Calculated properties

Q: What does GW (G0W0 from PBEsol) give for rock salt PbTe (+2% equibiaxial strain in (001), other strain components zero)?
A: The theoretical Eg (direct) is 1.103 eV.
When unstrained PbTe (rocksalt, Fm-3m) is measured, the smallest direct gap is 0.32 eV (300 K).

Q: What does PET-OMat-S (machine-learned potential) give for ordered Ta0.5Nb0.5As0.5P0.5 in Imm2 (biaxial ε∥ = -1.5%, (010) plane)?
A: The E_strained − E_unstrained is 5.960 meV/atom and the average in-plane stress (tensile positive) is -3.844 GPa.

Task: estimate the GGA-PBE result for Ga3B2As4Sb in R3m (biaxial ε∥ = -1%, (0001) plane).
Answer: E_strained − E_unstrained 2.087 meV/atom and average in-plane stress (tensile positive) -1.623 GPa

Q: What does GGA-PBEsol give for NaYIr5Ag5 in Cmm2?
A: The N(E) within ~0.4 eV of EF is 0.639 states/eV per atom.

Q: What does PW91 give for tetragonal BaTiO3?
A: The theoretical Eg (direct) is 2.268 eV.
When it is measured, the smallest direct gap is 3.05 eV (tetragonal, single crystal, 298 K, from k^2 extrapolation, optical absorption edge).

Task: estimate the PW91 result for GaAlN2 in P4/mmm (-3% uniaxial strain along [001], other dimensions held).
Answer: theoretical band-gap energy 1.1 eV

Q: What does SevenNet-l3i5 (machine-learned potential) give for YbMg2SbBi in P3m1 (-1.5% uniaxial strain along [0001])?
A: The lowest Γ-point phonon frequency excluding acoustic modes (imaginary reported as negative) is 52.46 cm-1.

Q: What does SevenNet-l3i5 (machine-learned potential) give for MoSi2-type Hf2Cu in I4/mmm (+0.8% biaxial strain in the (001) plane)?
A: The atomic volume is 19 Å3/atom.
When unstrained Hf2Cu (I4/mmm) is measured, the volume is 18.64 Å³/atom (diffraction).

Task: estimate the GGA-PBEsol result for a sheet of NbReS4 (+1.2% biaxial strain in its plane).
Answer: ⟨dNN⟩ 2.397 Å, distance between the outermost atomic planes 3.164 Å, shortest Re nearest-neighbour distance 2.385 Å and longest Re–neighbour distance in the first coordination sphere 2.394 Å

Task: estimate the GGA-PBE result for ScGaN2 in P4/mmm.
Answer: atomic volume 11 Å3/atom

Q: What does r²SCAN give for In4PAs3 in Pmm2?
A: The theoretical Eg (direct) is 0.293 eV.

Task: estimate the PBEsol+SOC result for an isolated sheet of indium aluminum oxide (InAlO3) (lattice parameters set to GaAlO3 values) (remark: doubtful).
Answer: hole eff. mass (directional harmonic avg.) 6.165 m_e